Computed values

At the isotropic Eliashberg theory in r2SCAN level, BaPdCd2 (Cmcm) shows a superconducting temperature by isotropic Eliashberg theory of 0.1 K.

According to isotropic Eliashberg theory in r2SCAN, ζ-Ti4N3 has a superconducting temperature by isotropic Eliashberg theory of 2.7 K.

At the Eliashberg theory (on r2SCAN's linear response, with PBEsol's spin-orbit correction) level, Sc4Te4Se (#87) (spin-orbit: if heavy) shows a superconducting temperature by isotropic Eliashberg theory of 0.2 K, a superconducting temperature by anisotropic Eliashberg theory in r2SCAN, with any correction for spin-orbit coupling of 0.3 K, an electron-phonon coupling λ of 0.38, a logarithmic mean energy of the phonons that couple in r2SCAN, with any correction for spin-orbit coupling of 15.2 meV, a Sommerfeld coefficient γ in r2SCAN, with any correction for spin-orbit coupling of 17.48 mJ/(mol K²) and a London penetration depth without defects in r2SCAN, with any correction for spin-orbit coupling of 73 nm.

At the isotropic Eliashberg theory in r2SCAN level, CaNi4P2 (#136) shows a superconducting temperature by isotropic Eliashberg theory of 0.0 K.

According to isotropic Eliashberg theory in r2SCAN, Dy2PdGa3 (Cm) has a superconducting temperature by isotropic Eliashberg theory of 0.4 K.

At the isotropic Eliashberg theory in r2SCAN level, HfNbC2 (#166) shows a superconducting temperature by isotropic Eliashberg theory of 6.1 K.

At the isotropic Eliashberg theory in r2SCAN level, Ti2CN (#123) shows a superconducting temperature by isotropic Eliashberg theory of 2.6 K.

According to isotropic Eliashberg theory in r2SCAN, HfTi2Ge (Cmcm) has a superconducting temperature by isotropic Eliashberg theory of 0.2 K.

At the isotropic Eliashberg theory in r2SCAN level, Hf5ZrC4 (#12) shows a superconducting temperature by isotropic Eliashberg theory of 12.8 K.

According to isotropic Eliashberg theory in PBEsol, TbCd3 (#194) has a superconducting temperature by isotropic Eliashberg theory of 0.2 K.

According to isotropic Eliashberg theory in r2SCAN, Sc2Zr3N4 (#12) has a superconducting temperature by isotropic Eliashberg theory of 2.5 K.

At the isotropic Eliashberg theory in r2SCAN level, ScNiCu (#63) shows a superconducting temperature by isotropic Eliashberg theory of 0.0 K.

According to isotropic Eliashberg theory in r2SCAN, AlB2-type VB2 has a superconducting temperature by isotropic Eliashberg theory of 0.0 K.

At the isotropic Eliashberg theory in PBEsol level, PtGe2 (#58) shows a superconducting temperature by isotropic Eliashberg theory of 0.3 K.

According to isotropic Eliashberg theory in r2SCAN, Y3RuAl3Si2 (#189) has a superconducting temperature by isotropic Eliashberg theory of 0.0 K.

According to isotropic Eliashberg theory in r2SCAN, Sc4As3S (#65) has a superconducting temperature by isotropic Eliashberg theory of 0.0 K.

According to isotropic Eliashberg theory in r2SCAN, Zr4Zn2O (C2/m) has a superconducting temperature by isotropic Eliashberg theory of 6.3 K.

According to isotropic Eliashberg theory in PBEsol, YCuAs2 (#129) has a superconducting temperature by isotropic Eliashberg theory of 0.2 K.

According to isotropic Eliashberg theory in r2SCAN, Cu5In (#189) has a superconducting temperature by isotropic Eliashberg theory of 0.0 K.

According to isotropic Eliashberg theory in r2SCAN, Ti4NbC4 (#87) has a superconducting temperature by isotropic Eliashberg theory of 1.7 K.

According to isotropic Eliashberg theory in r2SCAN, NiZnAl4 (#141) has a superconducting temperature by isotropic Eliashberg theory of 0.0 K.

According to isotropic Eliashberg theory in PBEsol, ZnTi3N2 (#194) has a superconducting temperature by isotropic Eliashberg theory of 0.1 K.

At the isotropic Eliashberg theory in r2SCAN level, Ti4GeN2 (#63) shows a superconducting temperature by isotropic Eliashberg theory of 0.1 K.

At the isotropic Eliashberg theory in PBEsol level, BaPdGa6 (#123) shows a superconducting temperature by isotropic Eliashberg theory of 0.5 K.

Experimentally, ScPdGe (P-62m) has a superconducting temperature of 0.9 K (by resistivity and heat capacity, on a polycrystal). At the isotropic Eliashberg theory in PBEsol level, ScPdGe (#189) shows a superconducting temperature by isotropic Eliashberg theory of 1.6 K.

At the isotropic Eliashberg theory in r2SCAN level, Y2NiAlGe5 (Amm2) shows a superconducting temperature by isotropic Eliashberg theory of 2.7 K.

According to isotropic Eliashberg theory in r2SCAN, Ga3S4 (#227) has a superconducting temperature by isotropic Eliashberg theory of 1.6 K.

At the isotropic Eliashberg theory in PBEsol level, TiVSnC (#186) shows a superconducting temperature by isotropic Eliashberg theory of 0.7 K.

According to isotropic Eliashberg theory in r2SCAN, Ti6N5 (#12) has a superconducting temperature by isotropic Eliashberg theory of 3.1 K.

At the isotropic Eliashberg theory in r2SCAN level, Nb5GaB2 (#140) shows a superconducting temperature by isotropic Eliashberg theory of 0.0 K.

According to isotropic Eliashberg theory in r2SCAN, V4GaC3 (#194) has a superconducting temperature by isotropic Eliashberg theory of 0.0 K.

At the Eliashberg theory (on r2SCAN's linear response, with PBEsol's spin-orbit correction) level, Sc4AsTe3 (#164) (spin-orbit: if heavy) shows a superconducting temperature by isotropic Eliashberg theory of 0.0 K, a superconducting temperature by anisotropic Eliashberg theory in r2SCAN, with any correction for spin-orbit coupling of 0.0 K, an electron-phonon coupling λ of 0.25, a logarithmic mean energy of the phonons that couple in r2SCAN, with any correction for spin-orbit coupling of 17.0 meV, a Sommerfeld coefficient γ in r2SCAN, with any correction for spin-orbit coupling of 12.07 mJ/(mol K²) and a product of λ and the phonons' mean square energy in r2SCAN, with any correction for spin-orbit coupling of 100 meV².